Calculated properties

| Crystal | Space group | Case | Method | Remark | Result | measured |
|---|---|---|---|---|---|---|
| trigonal Sc6W3Sn2C6 | P-31m | He interstitial | DFT-r2SCAN | in a cell of 17 atoms | binding energy of a single interstitial He atom -0.67 eV; effective volume of one added helium atom 2.8 Å^3 | - |
| orthorhombic Lu15Ga5Sn4 | Cmcm | - | DFT-r2SCAN | - | bulk modulus B 71 GPa | - |
| hexagonal Co3Ni | P63/mmc | - | DFT-r2SCAN | - | calculated density 9.22 g/cm3; energy relative to competing phases -9 meV/atom; cohesive energy 4.73 eV/atom; density of states at the Fermi energy 0.50 per eV per atom | - |
| BeSi3As2 | P-4m2 | (001) surface | DFT-r2SCAN | - | surface energy γ 1.01 J/m2 | - |
| triclinic Ac2Si2S7 | P-1 | - | DFT-r2SCAN | - | bulk modulus B 49 GPa | - |
| tetragonal Zr2Ga5Te2 | I4/mmm | (001) surface plane, slab: large | RPBE | - | DFT (RPBE) adsorption energy for H* 0.56 eV; RPBE adsorption energy of CO -0.35 eV; E_ads(H) − E_ads(CO) (RPBE) 0.91 eV | - |
| rhombohedral Sc6B8NF | R3m | - | DFT-r2SCAN | the magnetic order is undecided | total magnetic moment per atom 0.02 μB/atom | - |
| monoclinic zinc phosphorus triselenide (Zn2P2Se6) | C2/m | - | vdW-DF3-opt2 | - | total magnetic moment per atom 0.00 μB/atom | - |
| monoclinic Li3Mg2Be2Al3S10 | P21 | - | DFT-r2SCAN | - | calculated density 2.10 g/cm3; energy relative to competing phases 42 meV/atom; cohesive energy 4.23 eV/atom | - |
| Te4S2O13 | Pm | - | DFT-HSE06 | - | computed bandgap 4.34 eV | - |
| rhombohedral La4IrCu2Si3HI | R3m | - | DFT-r2SCAN | - | maximum atomic magnetic moment μ_max 0.11 μB; μ_0M 0.02 T; modulus of the electron spin polarization P(E_F) 20 %; energy of the lowest non-ferromagnetic order relative to the ferromagnetic state 9 meV per magnetic atom | - |
| MnP-type rhodium silicide | - | - | DFT-r2SCAN | - | mean atomic volume 13.7 Å³ per atom | RhSi (P21/c): volume = 13.04 Å³/atom (diffraction) |